DFT results

- RuIr8 (I4/mmm): r²SCAN volume 14 A^3/atom
- Sc<sub>8</sub>PtAl<sub>2</sub> (Immm): r²SCAN volume 22 A^3/atom
- KIn2F8 (C2/m): r²SCAN volume 13 A^3/atom
- Ca<sub>3</sub>AgSn (Cmcm): r²SCAN volume 30 A^3/atom
- YbIrF<sub>7</sub> (P2<sub>1</sub>): r²SCAN volume 14 A^3/atom
- Au<sub>4</sub>Zn<sub>4</sub>Sn (I4/m): r²SCAN volume 18 A^3/atom
- Rb2VO(P2O7) (Pnma): r2SCAN+U volume 16 A^3/atom [experiment: Rb2VO(P2O7) (P212121): volume = 16.04 Å³/atom (diffraction)]
- NaCuZrSe<sub>2</sub>S (C2/m): r²SCAN volume 21 A^3/atom
- Sc<sub>4</sub>MgIn<sub>3</sub> (Pmma): r²SCAN volume 22 A^3/atom
- Ti<sub>2</sub>Rh<sub>3</sub>Ir<sub>3</sub> (Pm): r²SCAN volume 14 A^3/atom
- Ba<sub>2</sub>PdGa<sub>3</sub>Al<sub>4</sub> (P-4m2): r²SCAN volume 22 A^3/atom
- RuZn<sub>3</sub> (I4/mmm): r²SCAN volume 14 A^3/atom